* hcp Au in P63/mmc: DFT-LDA volume 16.9 Å³ per atom [observed: volume = 17.77 Å³/atom (diffraction)]
* NiNd2O4 in I4/mmm, No. 139, (110) biaxial strain, ε = +2%: GGA-PBEsol volume 12.8 Å³ per atom [observed: unstrained NiNd2O4 (I4/mmm): volume = 12.96 Å³/atom (diffraction)]
* SnZrSr2O6 in I4/m, No. 87, (110) biaxial strain, ε = -2%: GGA-PBE volume 13.8 Å³ per atom
* AlInSb2 in Pmn2_1, No. 31, (100) biaxial strain, ε = +0.75%: SevenNet-l3i5 (machine-learned potential) volume 33.4 Å³ per atom
* SnZrS4 in P-3m1, No. 164: rev-vdW-DF2 volume 22.6 Å³ per atom
* ZnCu6Mg in P4/mmm, No. 123, (110) biaxial strain, ε = -1.6%: r2SCAN meta-GGA volume 12.2 Å³ per atom
* GaAlCO in P3m1, at 10 GPa: PET-OMat-S (machine-learned potential) volume 11.5 Å³ per atom
* PbCdO2 in P4/nmm, No. 129: r2SCAN+rVV10 volume 16.7 Å³ per atom
* Co6NbTa in P4/mmm, No. 123, (100) biaxial strain, ε = -2.4%: DFT-LDA volume 11.0 Å³ per atom
* ZnY2Se4 in P3m1, No. 156, at a pressure of 1.5 GPa: PET-OMat-S (machine-learned potential) volume 31.4 Å³ per atom
* Hg5Se4Te in I-4m2, No. 119: PET-OMat-S+D3(BJ) (machine-learned potential) volume 30.6 Å³ per atom
* SnTi2SrS6 in P4/mmm, No. 123, at a pressure of 6 GPa: GGA-PBEsol volume 19.5 Å³ per atom
* Sn2CSi in P3m1, No. 156, +1.2% axial strain in the [0001] direction: PET-OMat-S (machine-learned potential) volume 22.2 Å³ per atom
* RuNb in Cmmm, No. 65: GGA-PBE volume 16.1 Å³ per atom [observed: RuNb (P4/mmm): volume = 15.88 Å³/atom (diffraction)]
* ZrHfN in Cmmm, No. 65, +2% axial strain in the [010] direction: r2SCAN meta-GGA volume 15.9 Å³ per atom
* Ti3SiO8 in Pm, No. 6: GGA-PBEsol volume 15.4 Å³ per atom
* Sc2O3 in R-3c, at 6 GPa: GGA-PBE volume 11.5 Å³ per atom [observed: Sc2O3 (Ia-3) at ambient pressure: volume = 11.96 Å³/atom (diffraction)]
* Ca2OF2 in Cmmm, No. 65: PET-OMat-S (machine-learned potential) (remark: doubtful: it relaxed to a cell whose proportions differ from the given one's by over 8%) volume 15.7 Å³ per atom
* Cd3PbSe2Te2 in R3m, No. 160: GGA-PBE volume 27.6 Å³ per atom
* ScAgGe2O6 in R-3, No. 148: GGA-PBEsol volume 13.4 Å³ per atom
* ZnCd2Mg3Se6 in P1, No. 1, P1 chemical order, 60% hetero-pairs: GGA-PBEsol volume 26.2 Å³ per atom
* Ti2Zr2HfO10 in R-3m, No. 166: GGA-PBE volume 10.4 Å³ per atom
* TiZrN2 in P-6m2, No. 187: PET-OMAD-S (machine-learned potential) volume 10.5 Å³ per atom
* GaIn6SbAs6 in R3m, No. 160, at a pressure of 1.5 GPa: r2SCAN meta-GGA volume 27.9 Å³ per atom
* AlGa4As5 in I-4m2, No. 119: GFN1-xTB (tight binding) volume 23.6 Å³ per atom
* MoNi6Si6 in P6/mmm, No. 191, (0001) biaxial strain, ε = -1.2%: GGA-PBE volume 11.7 Å³ per atom
* WNb2Hf3N6 in Cmmm, No. 65, at a pressure of 20 GPa: GGA-PBEsol volume 10.2 Å³ per atom
* Co2HfSi2 in I4/mmm: GGA-PBEsol volume 13.0 Å³ per atom
* Mg2GeSiN4 in Pc, No. 7, -1.5% axial strain in the [001] direction: SevenNet-l3i5 (machine-learned potential) volume 11.4 Å³ per atom
* Cu2CoSn in Fm-3m: r2SCAN meta-GGA (remark: doubtful) volume 13.7 Å³ per atom
* Zr3Ta3Sb2 in Pmm2, No. 25: GGA-PBE volume 20.2 Å³ per atom
* Al2CoRu in Fm-3m, No. 225: GGA-PBE volume 12.6 Å³ per atom